First-principles data

HSE06 run on MoRu4Al3 (I4/mmm), neutral Ru-on-Mo antisite, 32-atom cell, from the pure elements (remark: doubtful: it includes the strain energy of another functional's geometry) finished: E_form = 2.08 eV
r2SCAN run on tetragonal Ir8Rh (I4/mmm), (100) face, 16.2 Å slab finished: surface formation energy = 3.23 J m-2
PBEsol+D3 run on rhombohedral Ca2LuSbO6 (R-3), (11-20) face, 8.6 Å slab (remark: doubtful: it includes the strain energy of another functional's geometry) finished: surface formation energy = 1.57 J m-2
vdW-DF-C09 run on hexagonal TiZn3 (P6_3/mmc), (0001) face, 6.4 Å slab finished: E_vac − EF = 3.90 eV
HSE06 run on trigonal Pt2NiCu9 (P-3m1) finished: DOS within ~0.4 eV of EF = 0.282 states/eV per atom
OFR2 run on tetragonal Mg2IrSi2 (P4/mbm), V_Ir[0], supercell size: 40 atoms finished: DOS within ~0.4 eV of EF = 0.210 states/eV per atom
LDA run on tetragonal LiAg3Br4 (I-42m), Zn_Li, 1/4 substitution finished: calculated largest spacing between adjacent energy levels near the Fermi level = 1.449 eV, calculated HOMO-LUMO gap = 0.000 eV
vdW-DF-C09 run on monoclinic Mn2GeBr6 (C2/m) finished: magnetic moment = 1.11 μB per atom
MACE-MPA-0 (machine-learned potential) run on rhombohedral Mg2GaAl3O8 (R3m) finished: formation energy = -2.90 eV atom⁻¹
HSE06 run on orthorhombic ZnSnO3 (Pnc2), (010) face, 3.9 Å slab finished: calculated minimum direct band gap = 2.412 eV; vs lab value: bulk ZnSnO3 (R-3): band gap = 3.7 eV (powder, optical absorption)
SCAN+rVV10 run on orthorhombic Hf2ZrN4 (Cmcm), V_N[0] (next to 3 Hf and 2 Zr), supercell size: 42 atoms (remark: doubtful) finished: M_tot per cell = 0.058 μ_B, highest spin magnetic moment among all atomic sites = 0.005 μ_B
PBEsol run on LiAlP2S6, Pb_P in a sheet, 1/8 substitution finished: M_tot per cell = 1 μ_B, highest spin magnetic moment among all atomic sites = 0.106 μ_B
PBEsol run on Hf3Pd5 (P4/mmm), Zn substituting for Pd (site 2 of 3), 1 in 20 finished: DOS within ~0.4 eV of EF = 0.538 states/eV per atom
r2SCAN run on Sc2TeSe (R-3m), (11-20) surface, 13.8 Å film finished: E_vac − EF = 3.20 eV
r2SCAN run on monoclinic ZnGePAs (Cc) finished: calculated minimum direct band gap = 1.216 eV
optPBE-vdW run on tetragonal La3CuN3 (P4/mmm), V_La[0] (6-fold site), supercell size: 28 atoms finished: DOS within ~0.4 eV of EF = 0.180 states/eV per atom
LDA run on Sc2Bi2Sb2Te9, Sb_Te[0] (site 8 of 9) in a sheet, 30 atoms per supercell, pure elements as reference (remark: doubtful: it includes the strain energy of another functional's geometry) finished: E_form = 0.98 eV
MACE-MPA-0 (machine-learned potential) run on cubic La2O3 finished: formation energy = -3.63 eV atom⁻¹; vs lab value: La2O3 (P-3m1): formation enthalpy = -1794.1 kJ/mol (298 K)
PBEsol run on Cu3SbTe4 (I-42m) finished: formation energy = -0.02 eV atom⁻¹
LDA run on trigonal KNaCd2Sb2 (P-3m1), (11-20) face, 9.6 Å slab finished: electron affinity = 3.47 eV
PBEsol run on trigonal NiCuSn2 (P-3m1), In_Sn, 1/18 substitution finished: DOS within ~0.4 eV of EF = 0.405 states/eV per atom
HSE03 run on L12 FePd3, (311) face, 6.9 Å slab (remark: doubtful: the cells may be in different spin or electronic states, so their differences needn't come from the stated change) finished: E_vac − EF = 4.59 eV
HISS run on Sr2Cu2Zn (Immm), (100) surface, 8.5 Å film (remark: doubtful: it includes the strain energy of another functional's geometry) finished: surface formation energy = 0.68 J m-2
r2SCAN+D3(BJ) run on monoclinic Hf2TaSe6 (C2/m), sheet, 2 monolayers finished: calculated band gap = 0.00 eV